* cubic BaSnO3 (space group Pm-3m), -0.5% uniaxial strain along [111]: rigid-ion Morse (force field) (remark: without LO-TO splitting) top optical phonon 671 cm⁻¹ [expt.: BaSnO3 (cubic perovskite, Pm-3m): highest zone-centre phonon = 723 cm⁻¹ (single crystal, LO3 mode, flux-grown, far-IR spectroscopy)]
* MoSeTe (space group P-6m2), -4.5% biaxial strain in the (0001) plane: r2SCAN+D3(BJ) (remark: without LO-TO splitting) top optical phonon 358 cm⁻¹
* orthorhombic CGeSi<sub>4</sub> (space group No. 44): PET-MAD-S 1.6 (machine-learned potential) (remark: without LO-TO splitting) top optical phonon 615 cm⁻¹
* ε-FeSi (space group P213): r2SCAN meta-GGA (remark: without LO-TO splitting) top optical phonon 489 cm⁻¹ [expt.: highest zone-centre phonon = 454 cm⁻¹ (cubic B20, single crystal, 4 K, far-infrared reflectivity)]
* cubic Sr<sub>7</sub>CaSn<sub>8</sub>O<sub>24</sub> (space group No. 221): MACE-MPA-0 (machine-learned potential) (remark: without LO-TO splitting) top optical phonon 781 cm⁻¹
* calcite-type ScBO<sub>3</sub>: r2SCAN meta-GGA (remark: without LO-TO splitting) top optical phonon 1235 cm⁻¹
* K2ClBr (space group C2/m): DFT (PBEsol) (remark: without LO-TO splitting) top optical phonon 150 cm⁻¹
* InLiO (space group P4/mmm), +0.5% biaxial strain in the (001) plane: MACE-MPA-0 (machine-learned potential) (remark: without LO-TO splitting) top optical phonon 361 cm⁻¹
* GaAlN2 (space group P3m1), +3% biaxial strain in the (0001) plane, other dimensions held: DFT (PBEsol) (remark: without LO-TO splitting) top optical phonon 776 cm⁻¹
* ZrS2, sheet, +1.2% uniaxial strain in its plane, at right angles to a shortest lattice vector: DFT-LDA (remark: without LO-TO splitting) top optical phonon 346 cm⁻¹
* WMo7N8 (space group P3m1): PET-OMat-S (machine-learned potential) (remark: without LO-TO splitting) top optical phonon 604 cm⁻¹
* rhombohedral AgLiTaNbO<sub>6</sub> (space group No. 146): SevenNet-l3i5 (machine-learned potential) (remark: without LO-TO splitting) top optical phonon 868 cm⁻¹
* cubic ordered Cd<sub>0.75</sub>Zn<sub>0.25</sub> (space group No. 221): DFT (PBE) (remark: without LO-TO splitting) top optical phonon 121 cm⁻¹
* TiAl2 (space group I4/mmm): DFT (PBE) (remark: without LO-TO splitting) top optical phonon 279 cm⁻¹
* 2H delafossite CuAlO<sub>2</sub>, -3.6% biaxial strain in the (0001) plane: optB88-vdW (remark: without LO-TO splitting) top optical phonon 875 cm⁻¹ [expt.: unstrained CuAlO2 (delafossite 3R, R-3m): highest zone-centre phonon = 773 cm⁻¹ (powder, 300 K, Raman spectroscopy)]
* rhombohedral Al<sub>4</sub>C<sub>3</sub>, -3% biaxial strain in the (0001) plane: DFT (PBE) (remark: without LO-TO splitting) top optical phonon 839 cm⁻¹ [expt.: unstrained Al4C3 (R-3m): highest zone-centre phonon = 864.4 cm⁻¹ (powder, Raman)]
* Be4Se3S (space group P-43m), -1% biaxial strain in the (111) plane: DFT-LDA (remark: doubtful; without LO-TO splitting) top optical phonon 680 cm⁻¹
* W3Ni2Al4 (space group C222): MACE-MPA-0 (machine-learned potential) (remark: without LO-TO splitting) top optical phonon 362 cm⁻¹
* tetragonal RePt<sub>2</sub>Ni (space group No. 123): PET-OMat-S (machine-learned potential) (remark: without LO-TO splitting) top optical phonon 183 cm⁻¹
* rhombohedral LiAuF<sub>6</sub> (space group No. 148), -0.8% biaxial strain in the (0001) plane: DFT (PBEsol) (remark: without LO-TO splitting) top optical phonon 617 cm⁻¹
* trigonal ordered Cd<sub>0.5</sub>Hg<sub>0.5</sub>Se (space group No. 156), +2.4% uniaxial strain along [1-100], other dimensions held: DFT (PBE) (remark: without LO-TO splitting) top optical phonon 163 cm⁻¹
* cubic CuAg (space group No. 221): PET-OMat-S (machine-learned potential) (remark: without LO-TO splitting) top optical phonon 183 cm⁻¹
* rhombohedral MgZnHf<sub>2</sub>O<sub>6</sub> (space group No. 146): DFT (PBEsol) (remark: without LO-TO splitting) top optical phonon 657 cm⁻¹
* trigonal ordered CdSe<sub>0.5</sub>Te<sub>0.5</sub> (space group No. 156), -3% biaxial strain in the (0001) plane: PET-OMat-S (machine-learned potential) (remark: without LO-TO splitting) top optical phonon 169 cm⁻¹